compound	symmetry	system	functional	remark	result	measured
HgPb3Se3Te	R3m	at 6 GPa	DFT (r2SCAN)	-	V/N 25.3 Å³/atom	-
CoPdNi4	P3m1	-1.2% uniaxial strain along [11-20]	r2SCAN+rVV10	-	net spin moment 0.86 μB per atom	-
MgSnN2	Cm	-	r2SCAN0	-	theoretical lowest direct bandgap 2.608 eV	MgSnN2 (alloy, Fm-3m): band gap 2.3 eV
Hg2SeTe	I-42d	-	DFT-PBEsol	doubtful: two programs disagree under PBEsol	V/N 31.6 Å³/atom	-